rock-salt VN [#225] / LDA / volume: 8.3 Å³ per atom [measured: volume = 8.77 Å³/atom (diffraction)]
rhombohedral ZrNb3C4 [#166] / r²SCAN / volume: 11.8 Å³ per atom
Ca5Fe4NO13 [Pm] / PBE+U / volume: 12.5 Å³ per atom
WMoTe4 [Pm], +3% biaxial strain in the (001) plane / PBE+D3(BJ) / lattice constant a: 6.486 Å / lattice constant b: 3.580 Å / lattice constant c: 12.98 Å / density: 8.723 g/cm³ / mean distance to the nearest neighbour: 2.739 Å / shortest distance from Te to its first shell of neighbours: 2.691 Å
orthorhombic ordered Si0.25Sn0.25Ge0.5O2 [#65] / PBEsol / transverse speed of sound in a polycrystal: 4.655 km/s / elastic Debye temperature: 723.0 K
AlB3As4 [P-43m] / GFN1-xTB (tight binding) / volume: 15.1 Å³ per atom
trigonal ZrMoCr4 [#164] / PBE / energy of formation: 0.06 eV per atom
rhombohedral Bi2Se3, ε_biax = +0.8% in the (0001) plane / PBE+D3(BJ) / lowest optical phonon at the zone centre (negative if imaginary): 43.69 cm⁻¹